1. YGaP<sub>2</sub> (space group P3m1): GGA-PBEsol harmonic mean of the directional hole effective masses 1.280 m_e
2. TaVS<sub>5</sub> (space group P2/m), at 2 GPa: GGA-PBE computed E<sub>gap</sub> 0.00 eV
3. Si<sub>5</sub>CGe<sub>4</sub> (space group Imm2), +1.5% biaxial strain in the (001) plane: LDA total energy per atom referenced to zero strain 4.554 meV per atom, mean in-plane stress σ<sub>∥</sub> (positive = tensile) 2.646 GPa
4. AlB<sub>5</sub>N<sub>6</sub> (space group Amm2): LDA computed E<sub>gap</sub> 2.89 eV
5. CuCoPtNi (space group Pmmm), -0.75% biaxial strain in the (100) plane: LDA longest center-to-vertex distance in the Ni coordination polyhedron 2.539 Å, strain component in the direction normal to (100) 0.927 %
6. wurtzite MgO (space group P63mc), -1.5% biaxial strain in the (11-20) plane: GGA-PBEsol wavenumber of the lowest-lying optical phonon at the Brillouin zone centre (negative if imaginary) 194.4 cm⁻¹
7. WGeSi (space group I4mm), +0.75% biaxial strain in the (001) plane: GGA-PBE lattice parameter a 3.310 Å, cell parameter along the c axis 8.056 Å, mass per unit volume 10.71 g/cc, mean nearest-neighbour (NN) spacing 2.646 Å, shortest Ge nearest-neighbour distance 2.636 Å, longest center-to-vertex distance in the Ge coordination polyhedron 2.723 Å
8. Y<sub>2</sub>GeSiO<sub>7</sub> (space group C2/m), -1% uniaxial strain along [100]: HSE06@PBE computed direct gap E<sub>g</sub>,dir 6.308 eV
9. ordered SnS<sub>1.5</sub>Se<sub>0.5</sub> (space group P3m1), +1.5% biaxial strain in the (0001) plane: LDA computed direct gap E<sub>g</sub>,dir 0.777 eV
10. TaSnS<sub>3</sub>Se (space group P3m1): PBE+D3(BJ) lattice parameter a 3.541 Å, cell parameter along the c axis 11.88 Å, mass per unit volume 6.112 g/cc, mean nearest-neighbour (NN) spacing 2.546 Å
11. ordered Cd<sub>0.5</sub>Hg<sub>0.5</sub>S<sub>0.5</sub>Se<sub>0.5</sub> (space group P3m1): LDA lattice parameter a 4.181 Å, cell parameter along the c axis 6.848 Å, mass per unit volume 6.790 g/cc, mean nearest-neighbour (NN) spacing 2.540 Å, shortest Se nearest-neighbour distance 2.605 Å, longest center-to-vertex distance in the Se coordination polyhedron 2.618 Å
12. LiVPO<sub>5</sub> (space group Aem2): PBE+U V/N 11.4 Å³/atom
13. copper diphosphide (space group P2<sub>1</sub>/c): GLLB-SC computed direct gap E<sub>g</sub>,dir 1.537 eV
14. Fe<sub>2</sub>PtNi (space group P2/m): LDA net magnetic moment μ 1.57 μB per atom
15. wurtzite cadmium selenide (space group P6<sub>3</sub>mc): PW91 V/N 29.5 Å³/atom [experiment: volume = 28.05 Å³/atom (diffraction)]
16. Ga3AlN4 (space group P3m1), -0.75% uniaxial strain along [0001]: GGA-PBE total (electronic + ionic) dielectric constant 10.2
17. Ru<sub>2</sub>Rh (space group Cmcm): r²SCAN V/N 13.6 Å³/atom
18. AuCu<sub>3</sub>Sb<sub>4</sub> (space group P2/m): PET-OMAD-S (machine-learned potential) V/N 19.9 Å³/atom
19. ordered Ga<sub>0.5</sub>Al<sub>0.5</sub>Sb (space group P-4m2): PET-OMAD-S (machine-learned potential) V/N 28.8 Å³/atom
20. Co<sub>2</sub>Cu (space group P-3m1): GGA-PBEsol (remark: doubtful) density of electronic states g(E) within roughly 0.2 eV on either side of the Fermi level 0.753 states/eV per atom
21. α-cristobalite silica: revPBE computed direct gap E<sub>g</sub>,dir 6.242 eV [experiment: SiO2 (P42/mnm): optical gap = 8.75 eV (single crystal, 290 K, optical absorption threshold)]
22. V<sub>7</sub>Fe<sub>6</sub> (space group R-3m): PET-OMat-S (machine-learned potential) elastic tensor component C<sub>44</sub> 58.93 GPa, Poisson's ratio (Hill) 0.317, polycrystalline longitudinal sound velocity 5.977 km/s, v<sub>t</sub> (polycrystal) 3.097 km/s, θ<sub>D</sub> from the mean sound velocity 448.9 K
23. PbMnI4 (space group #166), +1% (0001) biaxial strain, out-of-plane dimension fixed: PBE+D3(BJ) mean nearest-neighbour (NN) spacing 3.075 Å, shortest Pb nearest-neighbour distance 3.211 Å, longest center-to-vertex distance in the Pb coordination polyhedron 3.211 Å
24. CuAu-ordered Ga<sub>0.5</sub>Al<sub>0.5</sub>N: GGA-PBE bulk modulus B<sub>0</sub> 182 GPa
25. ordered Ba<sub>0.5</sub>Sr<sub>0.5</sub>Hg<sub>5</sub> (space group P6/mmm): PW91 density of electronic states g(E) within roughly 0.4 eV on either side of the Fermi level 0.429 states/eV per atom
26. Ir<sub>2</sub>RhAl<sub>3</sub> (space group P4/mmm): GGA-PBE G<sub>VRH</sub> 107.7 GPa, VRH-averaged elastic modulus E 277.4 GPa, elastic tensor component C<sub>11</sub> 345.3 GPa, elastic tensor component C<sub>12</sub> 153.6 GPa, elastic tensor component C<sub>13</sub> 160.3 GPa, elastic tensor component C<sub>33</sub> 329.1 GPa
27. PtCuAl (space group P3m1): PET-OMat-S (machine-learned potential) G<sub>VRH</sub> 48.46 GPa, VRH-averaged elastic modulus E 130.7 GPa, elastic tensor component C<sub>11</sub> 192.8 GPa, elastic tensor component C<sub>12</sub> 110.0 GPa, elastic tensor component C<sub>13</sub> 108.7 GPa, elastic tensor component C<sub>33</sub> 265.1 GPa
28. ReSTe (space group P-6m2): PBE+D3(BJ) lattice parameter a 3.313 Å, cell parameter along the c axis 12.74 Å, mass per unit volume 9.489 g/cc, mean nearest-neighbour (NN) spacing 2.553 Å
29. Zr<sub>4</sub>Bi<sub>5</sub>P<sub>3</sub> (space group Pm): LDA Bi-site bond distance averaged over the first neighbor shell 3.195 Å
30. MoTaS<sub>2</sub>Se<sub>2</sub> (space group P-6m2): PBE+D3(BJ) lattice parameter a 3.289 Å, cell parameter along the c axis 12.31 Å, mass per unit volume 7.183 g/cc, mean nearest-neighbour (NN) spacing 2.497 Å, shortest Mo nearest-neighbour distance 2.529 Å, longest center-to-vertex distance in the Mo coordination polyhedron 2.529 Å
31. CsCl-type LaZn, -3% biaxial strain in the (111) plane, other dimensions held: GGA-PBE wavenumber of the lowest-lying optical phonon at the Brillouin zone centre (negative if imaginary) 116.6 cm⁻¹
32. EuCd2Ag3 (space group Cmmm), on the lattice of EuAg3Au2: GGA-PBEsol mean nearest-neighbour (NN) spacing 2.836 Å, average nearest-neighbor distance at the 8-coordinate Cd site 2.786 Å